According to r2SCAN+SOC, the (11-20) surface of Zr2PtPdGa2 (P-6m2) (11.2 Å film) has a calculated energy band gap of 0.00 eV.
According to r2SCAN+D3(BJ)-ATM, boron incorporated on the carbon sublattice (BC) (site 2 of 5) in Si$_{8}$C$_{7}$Ge (Pmm2) (1 out of 14) has a D(E) averaged from about 0.4 eV below to about 0.4 eV above E$_{F}$ of 0.023 states/eV per atom.
According to LDA, a (101)-oriented surface of barium iron silicide BaFe$_{2}$Si$_{2}$ (I4/mmm) (7.6 Å thick film) (remark: doubtful: the result may owe much to the strain of another method's geometry) has a total magnetic moment per atom of 0.71 μB per atom.
According to GGA-PBEsol, intermetallic SrIrRh$_{2}$Ga$_{4}$ (R$\bar{3}$m) has a single-crystal elastic constant C33 of 118.6 GPa, a single-crystal elastic constant C44 of 52.64 GPa, a Voigt-Reuss-Hill Poisson ratio ν$_{VRH}$ of 0.266, an aggregate compressional wave velocity V$_{P}$ of 4.354 km s⁻¹, a polycrystalline transverse sound velocity of 2.457 km s⁻¹ and a Debye temperature from elastic constants of 313.4 K.
According to r2SCAN+rVV10, a freestanding sheet of MnS$_{6}$F$_{2}$ (C2/m) (1-layer) (remark: not the ground state) has a cleavage energy of 0.41 J/m^2.
At the r²SCAN level, NiAs-type CoSb (P6$_{3}$/mmc) shows an atomic volume of 16.5 Å3/atom. Measurements on it find a volume of 17.03 Å³/atom (diffraction).
According to GFN1-xTB (tight binding), the tantalum tungsten molybdenum selenide TaW$_{2}$MoSe$_{8}$ (Cm) has a D(E) averaged from about 0.4 eV below to about 0.4 eV above E$_{F}$ of 0.358 states/eV per atom.
At the GGA-PBEsol level, a (10$\bar{1}$0)-oriented surface of lanthanum yttrium oxide La$_{2}$YO$_{3}$ (P$\bar{3}$m1) (12.1 Å thick film) shows an E$_{surf}$ of 1.28 J/m^2.
According to MACE-MPA-0 (machine-learned potential), intermetallic Zr$_{2}$Au$_{2}$AlGa (P$\bar{4}$m2) has an isotropic shear modulus μ (Hill approximation) of 39.78 GPa, a VRH Young's modulus of 106.2 GPa, an energy of mixing ΔE$_{mix}$ (reference states: ZrAuGa and ZrAuAl, both in space group F$\bar{4}$3m) of -0.937 meV per atom, a Voigt-Reuss-Hill Poisson ratio ν$_{VRH}$ of 0.335, an aggregate compressional wave velocity V$_{P}$ of 4.261 km s⁻¹ and a polycrystalline transverse sound velocity of 2.123 km s⁻¹.
At the LDA level, calcium incorporated on the antimony sublattice (CaSb) in tetradymite-type Sb$_{2}$SeTe$_{2}$ (1 out of 14) (remark: doubtful: it includes the strain energy of another functional's geometry) shows a ΔE$_{sub}$ of -2.78 eV.
At the PET-OMat-S (machine-learned potential) level, the (010) surface of Sc2MnRh3 (Cmmm) (6.6 Å film) shows an E$_{surf}$ of 1.56 J/m^2.
According to HSE06, phosphorus incorporated on the nitrogen sublattice (PN) (site 1 of 3) in strontium magnesium chromium nitride SrMg$_{2}$CrN$_{4}$ (Pmn2$_{1}$) (1 out of 16) has a unit-cell edge length a of 7.119 angstrom, a cell parameter along the b axis of 5.853 angstrom, a lattice constant c of 5.458 angstrom, a mean distance between the dopant and the closest atom of 2.212 angstrom and a change in cell volume per atom of 4.966 %.